Calculated properties

Crystal & Space group & Method & Volume [Å³ per atom] & experiment \\
\hline
Cl3FeOZn & Pmmn & r2SCAN+U+rVV10 & 19.8 & - \\
NiRuW & P2_1/m & DFT-r2SCAN & 13.3 & - \\
O5VZr2 & Cc & r2SCAN+U & 12.6 & - \\
HTlV & P-1 & DFT-r2SCAN & 15.5 & - \\
BiCo5Ti & P-3 & DFT-r2SCAN & 14.4 & - \\
HfIrO6Pt & Pmn2_1 & DFT-r2SCAN & 11.3 & - \\
CuMoNi2 & Pmmm & DFT-r2SCAN & 12.0 & - \\
Au3C3La & Cm & DFT-r2SCAN & 17.6 & - \\
BNb4 & P4/nbm & DFT-r2SCAN & 16.3 & - \\
C2In & Immm & r2SCAN+rVV10 & 16.8 & - \\
CeBN & Cmcm & DFT-r2SCAN & 12.7 & - \\
delafossite CuTaN2 & R-3m & DFT-r2SCAN & 12.4 & volume = 12.38 Å³/atom (293 K, diffraction) \\